First-principles data

Calculations on Cu2SiP2 (space group I-42d, tetragonal) with DFT-HSE06 yield a theoretical energy gap of 0.0 eV.
With DFT-HSE06, we obtain for Tl2CuPa2S6 (space group C2/m, monoclinic) a theoretical energy gap of 1.0 eV.
Calculations on CsCuZrSe3 (space group Cmcm, orthorhombic) with DFT-HSE06 yield a theoretical energy gap of 1.0 eV.
Calculations on CaMg2MnS4 (space group I4/mmm, tetragonal) with DFT-HSE06 yield a theoretical energy gap of 3.0 eV.
Calculations on rhabdophane-type lanthanum(III) phosphate with DFT-HSE06 yield a theoretical energy gap of 7.0 eV. Measurements on LaPO4 (P21/c) find an optical gap of 8.0 eV (host exciton creation energy near 10 K).
Calculations on TlAcGeS4 (space group P21/m) with DFT-HSE06 yield a theoretical energy gap of 3.0 eV.
With DFT-HSE06, we obtain for ordered Rb2ZnSn0.5Ge0.5 (space group Amm2, orthorhombic) a theoretical energy gap of 0.8 eV.
With DFT-HSE06, we obtain for YNp2O6 (space group P-3m1) a theoretical energy gap of 0.5 eV.